Task: estimate the PBEsol result for Na substituting for Rb (site 2 of 2) in Rb2ThSnS4 in P2/m (1 in 8).
Answer: substitution energy 0.59 eV

Q: What does vdW-DF-C09 give for a Pb-on-In substitution (Pb_{In}) (7-fold site) in Au5In3 in Cmcm, #63 (substituted fraction x = 1/12) (remark: doubtful: it includes the strain energy of another functional's geometry)?
A: The substitution energy is 0.46 eV.

Q: What does LDA+SOC give for H-phase Ti2AlC?
A: The density of states within about 0.4 eV of the Fermi level is 0.415 states/eV per atom.

Task: estimate the PBEsol result for a neutral Ga vacancy in HgGaAlS3Se in P1 (35-atom cell, from the pure elements).
Answer: formation energy 4.46 eV

Q: What does HISS give for Cd substituting for Sn (5-fold site) in Ba2Ag4InSn3 in C222 (1 in 9)?
A: The density of states within about 0.4 eV of the Fermi level is 0.409 states/eV per atom.

Q: What does SG4 give for a (001) film of SrPtIn (about 14 Å thick (on the ordered crystal's own axes))?
A: The work function is 3.49 eV.

Task: estimate the HISS result for B substituting for Cu (5-fold site) in α-Cu3V2O8 in P-1 (1 in 6) (remark: doubtful).
Answer: calculated widest gap near the Fermi level 2.187 eV
In experiments on undoped Cu3V2O8 (P-1), the band gap is 2.18 eV (powder, diffuse reflectance).

Task: estimate the SG4 result for In2Ga4PSb5 in P3m1, #156.
Answer: elastic constant C33 107.0 GPa, elastic constant C44 20.71 GPa, Poisson's ratio (Hill average) 0.293 and Vickers hardness (empirical estimate) 3.599 GPa

Q: What does HSE06 give for a neutral Sb monovacancy (V_{Sb}) (site 2 of 7) in InGa6Sb7 in P1, #1 (supercell size: 28 atoms)?
A: The calculated gap between filled and empty levels is 0.000 eV.

Q: What does PBEsol give for a Pb-on-Sn substitution (Pb_{Sn}) (site 3 of 3) in Sn5BiSe6 in C2/m, #12 (substituted fraction x = 1/20)?
A: The density of states within about 0.4 eV of the Fermi level is 0.321 states/eV per atom.

Task: estimate the vdW-DF2 result for CaMg2LaAg4 in R-3m.
Answer: density of states within about 0.4 eV of the Fermi level 0.579 states/eV per atom

Task: estimate the HISS result for a (11-20) film of MgZn3Te4 (t ≈ 11 Å, outermost Te atoms replaced with O).
Answer: ionization energy 5.96 eV

Task: estimate the HISS result for CeAu4ZnGa in I-4m2, #119.
Answer: volume 19.0 Å³ per atom

Q: What does HSE12s give for a ScZrTi2P2(100) slab in I4mm, #107 (thickness t = 7.3 Å)?
A: The calculated band gap is 0.00 eV.

Q: What does LDA give for a neutral Cd-on-Ag antisite defect (Cd_{Ag}) in RbAg3CdC6N6 in P312, #149 (pure-element reservoirs, 34-atom supercell) (remark: doubtful: it includes the strain energy of another functional's geometry)?
A: The formation energy is 0.55 eV.

Task: estimate the SCAN+rVV10 result for an As-on-Se substitution (As_{Se}) in WSeTe in Pmmn, #59 (substituted fraction x = 1/8) (remark: doubtful: it includes the strain energy of another functional's geometry).
Answer: substitution energy 1.37 eV

Task: estimate the HSE06 result for Na2FeBr4 in Cmmm, #65 (remark: doubtful).
Answer: calculated widest gap near the Fermi level 3.910 eV and calculated gap between filled and empty levels 3.910 eV

Q: What does vdW-DF2 give for a PdAgZn2(110) slab in P4/mmm, #123 (thickness t = 8.0 Å)?
A: The calculated band gap is 0.00 eV.

Task: estimate the PET-MAD-S 1.6 (machine-learned potential) result for a neutral P monovacancy (V_{P}) (next to 6 Hf and 3 Rh) in HfRhP in P31m, #157 (pure-element reservoirs, 27-atom supercell).
Answer: formation energy 4.05 eV

Q: What does N12 give for a RhGa3(100) slab in P42/mnm, #136 (thickness t = 16.2 Å)?
A: The calculated band gap is 0.00 eV.

Task: estimate the PET-OMat-S (machine-learned potential) result for a neutral Cu-on-Co antisite defect (Cu_{Co}) in Ag3CuCo2Sn2 in R-3m, #166 (pure-element reservoirs, 32-atom supercell).
Answer: formation energy -0.29 eV

Q: What does BEEF-vdW give for Li2BaGeO4 in I-42m, #121?
A: The electron effective mass is 0.48 electron masses.

Task: estimate the PBEsol result for Hf4Bi7Sb in I-42m, #121 (remark: doubtful).
Answer: density of states within about 0.4 eV of the Fermi level 0.365 states/eV per atom

Q: What does r2SCAN give for Hf substituting for Zr in ScZrF6 in Fm-3m (1 in 4)?
A: The lattice constant a is 8.251 Å, the mean distance from the doped site to its 6 nearest neighbours is 2.019 Å and the change in volume per atom is -0.321 %.

Task: estimate the MACE-MPA-0 (machine-learned potential) result for MgHf2Ir3 in P4/mmm, #123 (remark: doubtful: it relaxed to a cell whose proportions differ from the given one's by over 8%).
Answer: volume 16.9 Å³ per atom

Task: estimate the r2SCAN result for SrBi2ZrO6 in R3, #146 (remark: doubtful: two programs disagree under PBEsol).
Answer: hole mass (harmonic mean over directions) 3.349 m_e

Task: estimate the TM result for a Pt4Ag(100) slab in C2/m, #12 (thickness t = 12.2 Å).
Answer: density of states within about 0.2 eV of the Fermi level 1.556 states/eV per atom

Q: What does HISS give for a Co4ZnGa3(110) slab in P4/mmm, #123 (thickness t = 10.0 Å)?
A: The calculated band gap is 0.00 eV.

Task: estimate the MACE-MPA-0 (machine-learned potential) result for a neutral Ir monovacancy (V_{Ir}) in Y3Ir2Pd in Cmmm, #65 (pure-element reservoirs, 24-atom supercell).
Answer: formation energy 1.29 eV

Q: What does HSE06 give for Mg3PdGa2Al3 in P31m, #157?
A: The density of states within about 0.4 eV of the Fermi level is 0.290 states/eV per atom.

Q: What does WC give for a Nb-on-Ge substitution (Nb_{Ge}) (4-fold site) in Ge3N4 in I41/amd, #141 (substituted fraction x = 1/12) (remark: doubtful: the moment doesn't fit the electron count, so bands are partly filled on this k-mesh)?
A: The net spin moment of the cell is 0.750 μB and the largest spin moment on one atom is 0.231 μB.

Task: estimate the PBEsol result for Co5PdNi6 in Cmmm, #65 (remark: without LO-TO splitting).
Answer: highest zone-center phonon 286 cm⁻¹